Calculated properties

crystal; symmetry; case; functional; remark; result; lab value
rhombohedral NbSSe; R3m, #160; +0.8% (0001) biaxial strain; GFN1-xTB (tight binding); -; "electronic density of states near the Fermi level (within about 0.2 eV) 1.464 states/eV per atom; mean magnitude of the group velocity on the Fermi surface 1.153 10⁵ m/s; strain-induced change in total energy 0.940 meV per atom; avg. in-plane stress (+ = tension) 0.902 GPa"; -
trigonal ZnMgSSe; P3m1, #156; +1.2% (0001) biaxial strain; DFT-PBEsol; -; mean atomic volume 23 A^3/atom; -
tetragonal NiBa3O4F; I4/mcm, #140; -; DFT (r2SCAN); -; total magnetic moment per atom 0.0 μB per atom; -
hexagonal Bi2Mn3Cr3; P-6m2, #187; -; DFT-PBE; -; mean atomic volume 16 A^3/atom; -
LaPb2NbO6; Amm2; -0.75% biaxial strain in the (001) plane; DFT-PBE; -; "distance from O to its farthest first-shell neighbor 2.760 angstrom; strain perpendicular to the (001) plane 1.062 %"; -
rock-salt LuBi; Fm-3m; +1.6% uniaxial strain along [111], other dimensions held; WC; -; lowest q = 0 optical phonon frequency ν_opt (minus sign if imaginary) 116.8 cm^-1; -
beta-Ge3N4; P63/m, #176; uniaxially strained by +3.6% along [1-100]; MACE-MPA-0+D3(BJ) (machine-learned potential); -; "strain-induced change in total energy 8.564 meV per atom; uniaxial normal stress (compression negative) 6.522 GPa"; -
tetragonal ordered CdSe0.2Te0.8; I4/mmm, #139; -; PET-OMAD-S (machine-learned potential); -; mean atomic volume 26 A^3/atom; -
Si2GeO6; C2; -; vdW-DF2; -; ΔEf -2.3 eV/atom; -
monoclinic NiMnCl2Br2; C2/m, #12; -; rVV10; -; ΔEf -0.9 eV/atom; -
WSe3; P4/ncc; -1% biaxial strain in the (001) plane; PBE+D3(BJ); -; calculated band gap 0.3 eV; -
PbGeSb2TeSe4; Cm; -; DFT (r2SCAN); -; ⟨d⟩ from the Pb site to its 6 NNs 3.072 angstrom; -
Pt2Mo-type Ni2V; Immm, #71; uniaxially strained by -2% along [100]; DFT-PBEsol; -; lowest q = 0 optical phonon frequency ν_opt (minus sign if imaginary) 187.9 cm^-1; -
AlF3; Pm-3m; +1% biaxial strain in the (001) plane; DFT (r2SCAN); -; mean atomic volume 12 A^3/atom; unstrained AlF3 (R-3c): volume 10.90 Å³/atom (diffraction)
In2ZnS4; -; sheet, +1.2% equibiaxial in-plane strain; PET-MAD-S 1.6 (machine-learned potential); without LO-TO splitting; highest-frequency Γ mode without LO–TO splitting 381 cm^-1; -
orthorhombic Ni2Ir3Ge2Si3; Cmmm, #65; -; DFT (LDA); doubtful: it includes the strain energy of another functional's geometry; ΔEf -0.3 eV/atom; -
hexagonal NbFeSe4; P-6m2, #187; uniaxially strained by -0.75% along [11-20]; rev-vdW-DF2; -; "electronic density of states near the Fermi level (within about 0.2 eV) 0.724 states/eV per atom; spin polarization near the Fermi level -15.01 %; largest local spin magnetic moment μ_spin 1.570 μB; strain-induced change in total energy 0.465 meV per atom; uniaxial normal stress (compression negative) -0.910 GPa"; -
3R-WS2; R3m; -4.5% biaxial strain in the (0001) plane, other dimensions held; PBE0@PBE; -; calculated lowest direct bandgap 3.366 eV; unstrained WS2 (3R, R3m): smallest direct gap 2.06 eV (77 K, A exciton transition energy, exciton binding not added)
trigonal Cd2HgS2Se; P3m1, #156; -; DFT (r2SCAN); doubtful: it includes the strain energy of another functional's geometry; ΔEf -0.6 eV/atom; -
GeBiSbTe4; I-4m2; at 0.5 GPa; PW91; -; mean atomic volume 34 A^3/atom; -
cubic ordered In0.75Ga0.25N; P-43m, #215; -0.75% (001) biaxial strain; DFT-PBEsol; -; "strain-induced change in total energy 0.840 meV per atom; avg. in-plane stress (+ = tension) -1.190 GPa"; -
Ni3TeO6; R3; -1% biaxial strain in the (0001) plane; SevenNet-0 (machine-learned potential); -; "strain-induced change in total energy 1.704 meV per atom; avg. in-plane stress (+ = tension) -2.554 GPa"; -
rhombohedral Cd5Hg2S6Te; R3m, #160; -; PBE+D3; without LO-TO splitting; highest-frequency Γ mode without LO–TO splitting 292 cm^-1; -
rhombohedral Cu3K3As2; R-3m, #166; -; DFT-PBE; doubtful; harmonic average of the effective mass of holes over crystal directions 1.057 m₀; -